Computed values

ordered Al₀.₅Ga₁.₅S₃ (space group P1); PBEsol; volume per atom: 21.3 Å^3/atom
α-Bi₂SeO₅ (space group Aem2), ε_biax = +0.8% in the (100) plane; rVV10; volume per atom: 16.6 Å^3/atom; vs lab value: unstrained Bi2SeO5 (Aem2): volume = 15.91 Å³/atom (293 K, diffraction)
NbPt₄ (space group I4/m); HSE06; volume per atom: 15.4 Å^3/atom
NbRhPtCu (space group I4̄m2); PBEsol; volume per atom: 14.2 Å^3/atom
orthorhombic-I ZrO2 (space group Pbca); PBEsol; volume per atom: 11.1 Å^3/atom; vs lab value: ZrO2 (P21/c): volume = 11.74 Å³/atom (diffraction)
Sn₄SSeTe₂ (space group R3̄m); r2SCAN+rVV10; volume per atom: 28.4 Å^3/atom
K₂CaMgAs₂ (space group P4̄m2); BLYP; volume per atom: 31.7 Å^3/atom
TlInCd₂F₄Cl₂ (space group I4mm), at a pressure of 1 GPa; r2SCAN; volume per atom: 20.7 Å^3/atom
cubic CdTe; PBEsol+D3; volume per atom: 33.7 Å^3/atom; vs lab value: volume = 34.01 Å³/atom (diffraction)
GaAl₂P₃ (space group Imm2); PBEsol; volume per atom: 20.3 Å^3/atom
BaMgPd2Zn2 (space group P-3m1); HSE06; volume per atom: 22.0 Å^3/atom
Ag₇P (space group Fm3̄m); r2SCAN; volume per atom: 17.1 Å^3/atom
corundum-type V₂O₃; SevenNet-0 (machine-learned potential); volume per atom: 10.7 Å^3/atom; vs lab value: volume = 9.88 Å³/atom (diffraction)
3R-NbSe2 (space group R3m); r2SCAN+D3(BJ); volume per atom: 22.0 Å^3/atom; vs lab value: volume = 21.62 Å³/atom (diffraction)
SrY2O4 (space group Fd-3m); GAM; volume per atom: 17.2 Å^3/atom; vs lab value: SrY2O4 (Pnma): volume = 14.58 Å³/atom (diffraction)
InTe-II; PBEsol; volume per atom: 29.2 Å^3/atom; vs lab value: volume = 29.22 Å³/atom (diffraction)
ordered Si₀.₅Ge₀.₅ (space group R3̄m), ε_biax = +0.75% in the (0001) plane; GFN1-xTB (tight binding); volume per atom: 23.3 Å^3/atom
MoPt2-type VPt₂, ε_biax = -0.75% in the (010) plane; HSEsol; volume per atom: 13.8 Å^3/atom; vs lab value: unstrained VPt2 (Immm): volume = 14.39 Å³/atom (diffraction)
Ti₂Pt₂GeSi (space group R3m); LDA; volume per atom: 16.6 Å^3/atom
Mg₃Zn₃SiO₈ (space group C2/m); r2SCAN; volume per atom: 9.8 Å^3/atom
Ta₅Ru (space group Cmmm); HISS; volume per atom: 17.1 Å^3/atom
LuAlNb₂O₈ (space group Cm); PBEsol; volume per atom: 13.3 Å^3/atom
InGa₃Te₃S (space group P3m1), ε_biax = -2% in the (0001) plane; HSE06+D3; volume per atom: 29.2 Å^3/atom
Cu₂HgSiS₄ (space group I4̄2m); PET-MAD-S 1.6 (machine-learned potential); volume per atom: 19.2 Å^3/atom